DFT results

Q: What does PBE0@PBE give for SrBaHf2O6 [No. 123]?
A: The calculated band gap Eg is 6.15 eV.

Task: estimate the LDA+SOC result for a freestanding sheet of GaS (gallium monosulfide) (two monolayers in the same orientation, sulfur above sulfur).
Answer: E_vac − E_VBM 6.24 eV

Q: What does LDA give for a freestanding sheet of Bi2Te3 (dibismuth tritelluride)?
A: The E_vac − E_VBM is 5.50 eV.

Task: estimate the PW91 result for Al4N2PAs [No. 6].
Answer: DOS near EF (about ±0.4 eV) 0.081 states/eV per atom

Q: What does mBJ give for ZrSnHf2O8 [No. 65] (superlattice period 1 + 1)?
A: The effective mass of electrons is 0.86 m₀.

Task: estimate the GGA-PBEsol result for InGaN2 [Cm].
Answer: calculated band gap Eg 0.48 eV
Measurements on In0.5Ga0.5N (alloy, wurtzite, P63mc) find a band gap of 1.75 eV (film, 295 K, optical absorption).

Task: estimate the GGA-PBE result for MgZnSSe [Pm] (1 + 1 superlattice).
Answer: volume per atom 23.3 Å3/atom

Q: What does GGA-PBEsol give for Mg2PI [R3m]?
A: The calculated band gap Eg is 0.99 eV.

Task: estimate the MACE-MPA-0 (machine-learned potential) result for InAlNSb [No. 156].
Answer: single-crystal elastic constant C44 24.57 GPa, Poisson's ratio (Hill) 0.345, longitudinal sound speed in the polycrystalline material 4.122 km s⁻¹, polycrystalline transverse sound velocity 2.006 km s⁻¹ and Debye temperature from elastic constants 238.5 K

Task: estimate the revPBE result for VWSi2C4 [No. 156] (superlattice period 1 + 1).
Answer: DOS near EF (about ±0.4 eV) 0.466 states/eV per atom

Task: estimate the PBE0@PBE result for Y2InN3 [No. 71].
Answer: calculated band gap Eg 3.07 eV

Q: What does GGA-PBE give for ordered Sn0.5Si0.25Ge0.25 [No. 10] (superlattice period 1 + 1)?
A: The DOS near EF (about ±0.4 eV) is 0.216 states/eV per atom.